VNbTa2O10 in No. 6, N_O defect (site 2 of 10), N doping level: 5% by DFT-r2SCAN → a-axis length 3.910 angstrom, length of lattice vector b 3.804 angstrom, lattice parameter c 12.72 angstrom, ⟨dNN⟩ (dopant site, 2-fold coordination) 2.019 angstrom, per-atom volume change ΔV/V0 0.506 %
ordered Hf0.5Ti0.5N in No. 59 by SevenNet-0 (machine-learned potential) → enthalpy of formation -1.81 eV per atom
Cd3Os4Si3 in No. 12 by PET-MAD-S 1.6 (machine-learned potential) → cell volume per atom 15.0 Å³/atom
Sn2AuSb2(100) in No. 41, 9.9-Å-thick slab by PET-OMat-S (machine-learned potential) → surface formation energy 0.17 J m⁻²
YAlO3 in No. 156 by DFT-PBE (remark: doubtful: it includes the strain energy of another functional's geometry) → enthalpy of formation -2.96 eV per atom [expt.: YAlO3 (perovskite, Pnma): formation enthalpy -1813.4 kJ/mol (298 K)]
bcc W(110), 11.3-Å-thick slab by revPBE (remark: doubtful: it includes the strain energy of another functional's geometry) → surface formation energy 3.13 J m⁻² [expt.: W (Im-3m): mean surface energy 2.8 J/m² (crystal-vapor)]
VWNb2O8 in No. 10 by DFT-PBEsol → electronic DOS in a window of about ±0.4 eV centered on the Fermi energy 0.483 states/eV per atom, spin polarization near EF 26.11 %, largest atomic spin magnetic moment 1.304 Bohr magnetons
cubic ZnRbF3 by r2SCAN+D3(BJ) → calculated widest band gap in the vicinity of the Fermi level 4.580 eV, calculated E_gap (HOMO-LUMO) 4.580 eV
SnPb4Se4Te(11-20) in No. 160, 8.7-Å-thick slab by DFT-PBEsol → calculated minimum vertical band gap 0.796 eV [expt.: bulk SnPb4Se4Te (alloy, Fm-3m): band gap 0.14 eV (300 K, handbook value)]
ZrCu2MgC2 in No. 123, neutral Mg_Zr defect, 24-atom host supercell, chemical potentials taken from the elemental phases by DFT-PBE → ΔEf 2.28 eV
ZnIr2B2(101) in No. 139, 5.8-Å-thick slab by vdW-DF (remark: doubtful: it includes the strain energy of another functional's geometry) → surface formation energy 1.99 J m⁻²
W2VSi6(001) in No. 69, 20.4-Å-thick slab by RPBE → electron work function 4.21 eV
GaIn2As3(100) in No. 44, 6.3-Å-thick slab by DFT-PBEsol → surface formation energy 0.62 J m⁻²
AlZnV2 in No. 123 by DFT-PBEsol → electronic DOS in a window of about ±0.2 eV centered on the Fermi energy 0.725 states/eV per atom
YCo2Ge2 in I4/mmm, (100) surface, 7.8 Å film by DFT-PBEsol → electronic DOS in a window of about ±0.2 eV centered on the Fermi energy 0.840 states/eV per atom
spinel Co2SiO4, neutral Vac_Co defect, 28 atoms per supercell by DFT-PBE → electronic DOS in a window of about ±0.4 eV centered on the Fermi energy 0.633 states/eV per atom, spin polarization near EF -87.34 %, total spin moment per cell 23 Bohr magnetons, largest atomic spin magnetic moment 2.776 Bohr magnetons
ZrHf2C3(10-10) in No. 164, 11.3-Å-thick slab by DFT-PBEsol → average nearest-neighbour interatomic distance 2.212 angstrom, height difference between the highest and lowest nuclei in the film 10.02 angstrom, shortest nearest-neighbor distance 2.126 angstrom
HfSnO4 in Cmmm, neutral O vacancy (next to 1 Hf and 2 Sn), 24-atom cell by DFT-PBE → calculated widest band gap in the vicinity of the Fermi level 0.905 eV, calculated E_gap (HOMO-LUMO) 0.905 eV
MoWS3Se in No. 156, neutral Se_S defect (site 3 of 3), 24 atoms per supercell by r2SCAN+D3(BJ) → average outward displacement of the defect's nearest neighbors 0.025 angstrom, maximum displacement of a host atom from its unrelaxed position 0.026 angstrom
mohite (SnCu2S3), (010) facet, 17.4-Å-thick slab by HSEsol → VBM depth below vacuum 5.69 eV [expt.: SnCu2S3 (Cc): ionisation energy 5.18 eV (powder, photoemission yield spectroscopy)]
Rb2O(10-11) in No. 166, 10.9-Å-thick slab by DFT-PBEsol → electron affinity χ 1.39 eV
omega-phase Ti(11-20), 4.5-Å-thick slab by DFT-PBEsol → surface formation energy 2.13 J m⁻² [expt.: Ti (P63/mmc): mean surface energy 1.7 J/m²]
GeSiO4 in P-421m, (100) surface, 8.7 Å film by DFT-PBE → calculated minimum vertical band gap 2.827 eV
In2Sb2Se3Te3 in No. 8, freestanding sheet, thickness 1 layer by PBE+D3(BJ) → cleavage energy Ecl 0.42 J m⁻²